DFT results

- BeCd2Zn3Te6 [P3m1]: PET-OMat-S (machine-learned potential) bulk elastic modulus 40 GPa
- orthorhombic Sc<sub>2</sub>YLaSb<sub>2</sub> [Imma]: HSE06 bulk elastic modulus 71 GPa
- rhombohedral SbAlSe<sub>3</sub> [R3m]: rVV10 bulk elastic modulus 39 GPa
- tetragonal SnWTiHf [P4mm]: PET-OMat-S (machine-learned potential) bulk elastic modulus 136 GPa
- triclinic Al<sub>3</sub>GdLa<sub>2</sub>Te<sub>6</sub> [P1]: MACE-MPA-0 (machine-learned potential) bulk elastic modulus 46 GPa
- orthorhombic PbSi<sub>5</sub>C<sub>2</sub> [Amm2]: PET-OMAD-S (machine-learned potential) bulk elastic modulus 96 GPa
- orthorhombic Na<sub>4</sub>SeS [Pmmn], 2 + 2 superlattice: PBEsol bulk elastic modulus 28 GPa
- orthorhombic Pt<sub>4</sub>MoZr [Pmmm]: PET-MAD-S 1.6 (machine-learned potential) bulk elastic modulus 207 GPa
- cubic Ni<sub>2</sub>FeGe [Fm-3m]: HSE06 bulk elastic modulus 185 GPa
- cubic rubidium hexafluorozirconate [Fm-3m]: PBEsol bulk elastic modulus 15 GPa
- beta-tin(II) telluride: PBEsol bulk elastic modulus 47 GPa [measured: bulk modulus 37.8 GPa (isotropic average of measured elastic constants)]
- ZrS2 [P21/m]: r2SCAN bulk elastic modulus 81 GPa [measured: ZrS2 (P-3m1): bulk modulus 32.7 GPa (powder, synchrotron XRD without pressure medium)]
- Cu4Si [Cmmm]: PET-MAD-S 1.6 (machine-learned potential) bulk elastic modulus 125 GPa
- tetragonal ScLaAs [P4/nmm]: MACE-MPA-0 (machine-learned potential) bulk elastic modulus 58 GPa
- cubic RhPdYMg [F-43m]: LDA bulk elastic modulus 122 GPa
- tetragonal Al<sub>6</sub>PAs<sub>5</sub> [P-4m2]: PBEsol bulk elastic modulus 75 GPa